compound & space group & system & functional & remark & result & expt. \\
\hline
Zr$_{2}$NbN$_{3}$ & No. 71 & - & PBE & - & density 7.527 g/cm³; mean distance to the nearest neighbour 2.256 Å; lattice constant a 3.203 Å; lattice constant b 4.532 Å; lattice constant c 9.645 Å; mean distance from the Nb site to its 6 nearest neighbours 2.272 Å & - \\
Ag2MgPb & P63/mmc & - & PBEsol & - & density of states within about 0.2 eV of the Fermi level 0.277 states/eV per atom & - \\
ordered Hf$_{0.25}$Ti$_{0.75}$O$_{2}$ & No. 12 & (100) in-plane biaxial strain of +2% & PBEsol & - & longest distance from Hf to its first shell of neighbours 2.083 Å; strain normal to the (100) plane -2.573 % & - \\
TaP & No. 187 & - & PET-OMAD-S (machine-learned potential) & - & formation energy -1.02 eV/atom & - \\
VF3 & R-3c & - & WC & - & net magnetic moment 0.50 μB/atom & - \\
Cr$_{2}$MoO$_{9}$ & No. 65 & - & PBEsol & - & density of states within about 0.4 eV of the Fermi level 0.322 states/eV per atom & - \\
Au3Ag3Sn2 & Amm2 & - & MACE-MPA-0 (machine-learned potential) & without LO-TO splitting & highest zone-center phonon frequency 125 cm-1 & - \\
MoSSe & P63mc & +2.25% biaxial strain in the (0001) plane & PBE+D3(BJ) & without LO-TO splitting & highest zone-center phonon frequency 428 cm-1 & MoSSe (Janus 2H-type monolayer, P3m1): highest zone-centre phonon = 444 cm⁻¹ (monolayer, 10 K, Raman) \\
BiSeBr & Pnma & -0.8% uniaxial strain along [100] & HSE06@PBE & - & calculated smallest direct gap 2.321 eV & BiSeBr (Pnma): smallest direct gap = 1.54 eV (film, room-temperature photoluminescence peak) \\
HfZr$_{2}$TiO$_{8}$ & No. 21 & - & rev-vdW-DF2 & doubtful & hole mass (harmonic mean over directions) 2.748 m_e & - \\
Al6P2As3Sb & Cm & +0.8% uniaxial strain along [001] & HSE06 & - & calculated band gap 2.09 eV & - \\
LaBiAl2O6 & R32 & +2% biaxial strain in the (0001) plane & PBEsol & - & calculated smallest direct gap 2.618 eV & - \\
B2 CoFe & No. 221 & +2% uniaxial deformation along [111] & PBEsol & - & net magnetic moment 2.24 μB/atom & unstrained CoFe (Pm-3m): saturation moment per atom = 2.5 μB (0 K) \\
TiSiO$_{4}$ & No. 65 & - & PBEsol & - & mean electron effective mass 0.78 m_e & - \\
Pb$_{6}$C$_{5}$Ge & No. 156 & - & rev-vdW-DF2 & - & density of states within about 0.4 eV of the Fermi level 0.256 states/eV per atom & - \\
ordered Mg$_{0.5}$Zn$_{0.5}$O & No. 65 & - & PBE+D3 & - & formation energy -2.00 eV/atom & - \\